Calculated properties

## Pd3Pt2Cu6 (R-3m)
DFT-r2SCAN results
shear elastic modulus: 70.1 GPa
elastic modulus: 187 GPa
transverse contraction ratio: 0.33
theoretical density: 12.4 g cm⁻³
bulk modulus −V(∂P/∂V): 189 GPa
elastic anisotropy index Aᵁ: 0.97

## LiLa4AuO8 (Cmmm)
DFT-r2SCAN results
shear elastic modulus: 56.2 GPa
elastic modulus: 146 GPa
transverse contraction ratio: 0.30
theoretical density: 7.13 g cm⁻³
bulk modulus −V(∂P/∂V): 123 GPa
elastic anisotropy index Aᵁ: 0.99

## ZnSiTeO6 (P-31c)
DFT-r2SCAN results
shear elastic modulus: 77.1 GPa
elastic modulus: 200 GPa
transverse contraction ratio: 0.30
theoretical density: 5.72 g cm⁻³
bulk modulus −V(∂P/∂V): 153 GPa
elastic anisotropy index Aᵁ: 1.3

## Sc5AsSe4 (Immm)
DFT-r2SCAN results
shear elastic modulus: 48.8 GPa
elastic modulus: 124 GPa
transverse contraction ratio: 0.27
theoretical density: 5.01 g cm⁻³
bulk modulus −V(∂P/∂V): 88.1 GPa
elastic anisotropy index Aᵁ: 1.3

## V8Ga2Al (C2/m)
DFT-r2SCAN results
shear elastic modulus: 80.9 GPa
elastic modulus: 205 GPa
transverse contraction ratio: 0.26
theoretical density: 6.23 g cm⁻³
bulk modulus −V(∂P/∂V): 144 GPa
elastic anisotropy index Aᵁ: 0.77

## ZrPd3Zn2 (P4/mmm)
DFT-r2SCAN results
shear elastic modulus: 45.6 GPa
elastic modulus: 124 GPa
transverse contraction ratio: 0.37
theoretical density: 9.78 g cm⁻³
bulk modulus −V(∂P/∂V): 153 GPa
elastic anisotropy index Aᵁ: 2.2

## Ca2Ir4PtB4 (Fmmm)
DFT-r2SCAN results
shear elastic modulus: 108 GPa
elastic modulus: 273 GPa
transverse contraction ratio: 0.27
theoretical density: 11.8 g cm⁻³
bulk modulus −V(∂P/∂V): 192 GPa
elastic anisotropy index Aᵁ: 0.33

## Pd5As (C2/m)
DFT-r2SCAN results
shear elastic modulus: 45.4 GPa
elastic modulus: 125 GPa
transverse contraction ratio: 0.37
theoretical density: 11.1 g cm⁻³
bulk modulus −V(∂P/∂V): 165 GPa
elastic anisotropy index Aᵁ: 0.57
observed: Pd5As (monoclinic): density = 11.33 g/cm³ (single crystal, measured density)

## L12 Ti3Al
DFT-r2SCAN results
shear elastic modulus: 67.5 GPa
elastic modulus: 168 GPa
transverse contraction ratio: 0.24
theoretical density: 4.27 g cm⁻³
bulk modulus −V(∂P/∂V): 109 GPa
elastic anisotropy index Aᵁ: 1.1
observed: Ti3Al (P63/mmc): shear modulus = 59 GPa, Young's modulus = 145 GPa (polycrystal, 298 K, stoichiometric binary), Poisson's ratio = 0.31 (polycrystal, 298 K), density = 4.2 g/cm³, bulk modulus = 113 GPa

## Sc2NiRh (P4/mmm)
DFT-r2SCAN results
shear elastic modulus: 55.8 GPa
elastic modulus: 147 GPa
transverse contraction ratio: 0.31
theoretical density: 6.49 g cm⁻³
bulk modulus −V(∂P/∂V): 132 GPa
elastic anisotropy index Aᵁ: 0.03

## Sc6GeAs3S2 (C2/m)
DFT-r2SCAN results
shear elastic modulus: 61.3 GPa
elastic modulus: 150 GPa
transverse contraction ratio: 0.23
theoretical density: 4.43 g cm⁻³
bulk modulus −V(∂P/∂V): 92.0 GPa
elastic anisotropy index Aᵁ: 0.39

## GaS (R-3m)
r2SCAN+rVV10 results
shear elastic modulus: 22.8 GPa
elastic modulus: 56.5 GPa
transverse contraction ratio: 0.24
theoretical density: 3.91 g cm⁻³
bulk modulus −V(∂P/∂V): 29.7 GPa
elastic anisotropy index Aᵁ: 3.2
observed: GaS (P63/mmc): density = 3.864 g/cm³, bulk modulus = 37 GPa

## Nd5CuBi3 (P6_3/mcm)
r2SCAN+rVV10 results
shear elastic modulus: 27.1 GPa
elastic modulus: 71.1 GPa
transverse contraction ratio: 0.31
theoretical density: 9.05 g cm⁻³
bulk modulus −V(∂P/∂V): 62.4 GPa
elastic anisotropy index Aᵁ: 0.18

## Y2AgS (Cmcm)
DFT-r2SCAN results
shear elastic modulus: 31.7 GPa
elastic modulus: 84.4 GPa
transverse contraction ratio: 0.33
theoretical density: 5.72 g cm⁻³
bulk modulus −V(∂P/∂V): 82.4 GPa
elastic anisotropy index Aᵁ: 1.7

## Sr3Au4 (Immm)
DFT-r2SCAN results
shear elastic modulus: 18.9 GPa
elastic modulus: 50.1 GPa
transverse contraction ratio: 0.33
theoretical density: 8.88 g cm⁻³
bulk modulus −V(∂P/∂V): 47.2 GPa
elastic anisotropy index Aᵁ: 0.51

## Sr2EuSbO6 (P21/c)
DFT-r2SCAN results
shear elastic modulus: 65.2 GPa
elastic modulus: 169 GPa
transverse contraction ratio: 0.30
theoretical density: 6.27 g cm⁻³
bulk modulus −V(∂P/∂V): 138 GPa
elastic anisotropy index Aᵁ: 0.09
observed: Sr2EuSbO6 (tetragonal): density = 6.3 g/cm³

## Sc2Se (Cmcm)
DFT-r2SCAN results
shear elastic modulus: 42.8 GPa
elastic modulus: 107 GPa
transverse contraction ratio: 0.25
theoretical density: 4.15 g cm⁻³
bulk modulus −V(∂P/∂V): 72.7 GPa
elastic anisotropy index Aᵁ: 0.33

## NaH3Se2O6 (P2_1/c)
DFT-r2SCAN results
shear elastic modulus: 11.0 GPa
elastic modulus: 28.0 GPa
transverse contraction ratio: 0.27
theoretical density: 3.25 g cm⁻³
bulk modulus −V(∂P/∂V): 19.9 GPa
elastic anisotropy index Aᵁ: 3.9
observed: density = 3.2 g/cm³ (298 K, directly measured density)

## Sr2PdAgP2 (P-6m2)
DFT-r2SCAN results
shear elastic modulus: 37.0 GPa
elastic modulus: 94.5 GPa
transverse contraction ratio: 0.28
theoretical density: 5.51 g cm⁻³
bulk modulus −V(∂P/∂V): 67.5 GPa
elastic anisotropy index Aᵁ: 0.24

## Y2TiIr3 (P6_3/mmc)
DFT-r2SCAN results
shear elastic modulus: 60.3 GPa
elastic modulus: 162 GPa
transverse contraction ratio: 0.34
theoretical density: 12.2 g cm⁻³
bulk modulus −V(∂P/∂V): 174 GPa
elastic anisotropy index Aᵁ: 2.0

## C10H10BaO8S2 (C2/c)
r2SCAN+rVV10 results
shear elastic modulus: 10.3 GPa
elastic modulus: 27.5 GPa
transverse contraction ratio: 0.33
theoretical density: 2.38 g cm⁻³
bulk modulus −V(∂P/∂V): 19.5 GPa
elastic anisotropy index Aᵁ: 6.6

## SrCoIrGe2 (I-4m2)
DFT-r2SCAN results
shear elastic modulus: 60.7 GPa
elastic modulus: 147 GPa
transverse contraction ratio: 0.21
theoretical density: 8.75 g cm⁻³
bulk modulus −V(∂P/∂V): 80.9 GPa
elastic anisotropy index Aᵁ: 0.61

## Ba4Sb2O9 (P63/m)
DFT-r2SCAN results
shear elastic modulus: 34.5 GPa
elastic modulus: 90.6 GPa
transverse contraction ratio: 0.31
theoretical density: 5.86 g cm⁻³
bulk modulus −V(∂P/∂V): 79.0 GPa
elastic anisotropy index Aᵁ: 0.14

## LaCo2Ge2 (I4/mmm)
DFT-r2SCAN results
shear elastic modulus: 64.6 GPa
elastic modulus: 161 GPa
transverse contraction ratio: 0.24
theoretical density: 7.70 g cm⁻³
bulk modulus −V(∂P/∂V): 104 GPa
elastic anisotropy index Aᵁ: 0.32